Benchmark for C4H6CuN6Na2O4 (P2/c)

Volume
- calculated, r2SCAN+rVV10: 10.62 Å³/atom
- expt.: 11.10 Å³/atom (150 K, diffraction)